DFT results

CuAu3Sn4Sb4 (P-43m, no. 215) by SevenNet-0 (machine-learned potential) → volume 26 Å3/atom
PdSi (P4/nmm) by OFR2 → volume 14 Å3/atom [observed: PdSi (Pnma): volume 14.65 Å³/atom (diffraction)]
Re4S4Te3Se (R3m), +1% biaxial strain in the (0001) plane by DFT-PBEsol → volume 21 Å3/atom
Sc2Pt2Ni2ZnIn (P-4m2, no. 115) by DFT-HSE06 → volume 16 Å3/atom
PdTeSe (Pmn21, no. 31) by DFT-PBEsol → volume 22 Å3/atom
cobalt monosilicide (Pnma, no. 62), +0.5% strain applied along the [010] axis by GFN1-xTB (tight binding) (remark: doubtful: it relaxed to a cell whose proportions differ from the given one's by over 8%) → volume 13 Å3/atom
Pt4AlGa3Ge4 (P-43m, no. 215) by r2SCAN+SOC → volume 18 Å3/atom
Ni2AgGa2 (P-3m1) by DFT-r2SCAN → volume 15 Å3/atom
SrMg2Ag4 (I4/mmm) by DFT-r2SCAN → volume 21 Å3/atom
WZnAl2 (I-4m2) by LAK → volume 15 Å3/atom
FrScTe2 (P63/mmc, no. 194) by SG4 → volume 35 Å3/atom
LaCoP (I41md, no. 109), -1.6% equibiaxial strain in (001) by BEEF-vdW → volume 19 Å3/atom
Li2GaBSe4 (I-4, no. 82) by DFT-r2SCAN → volume 21 Å3/atom
ScGaN2 (R-3m, no. 166), +1.6% strain applied along the [11-20] axis by MACE-MPA-0 (machine-learned potential) → volume 11 Å3/atom
CsRbAgSb (Ama2, no. 40), +1.5% equibiaxial strain in (001) by PET-OMAD-S (machine-learned potential) → volume 39 Å3/atom
Hf2CSn MAX phase by DFT-r2SCAN → volume 17 Å3/atom
lithium azide (C2/m, no. 12) by PET-OMAD-S (machine-learned potential) → volume 11 Å3/atom
InGa3P4 (Pm, no. 6) by r2SCAN+D3(BJ)-ATM → volume 21 Å3/atom
CsLiTeCl6 (P312, no. 149), at 4 GPa by DFT-r2SCAN → volume 27 Å3/atom
1T-tin diselenide, -1.5% equibiaxial strain in (0001) by r2SCAN+D3(BJ) → volume 26 Å3/atom [observed: unstrained SnSe2 (P-3m1): volume 25.74 Å³/atom (diffraction)]
NaBaLaWO6 (F-43m, no. 216) by MS1 → volume 16 Å3/atom
Zn7Al (Fm-3m, no. 225) by DFT-PBEsol → volume 14 Å3/atom
SnGeSeTe (R3m, no. 160), at 0.5 GPa by PET-OMat-S (machine-learned potential) → volume 28 Å3/atom
CdGeTeO6 (P312, no. 149) by DFT-PBEsol → volume 12 Å3/atom